Calculations on Cs2AgSbCl6 double perovskite [Fm-3m] with r2SCANh yield a calculated minimum direct band gap of 3.28 eV.
With PBE0, we obtain for LaCuOS [P4/nmm] a calculated minimum direct band gap of 3.70 eV. When it is measured, the band gap is 3.1 eV.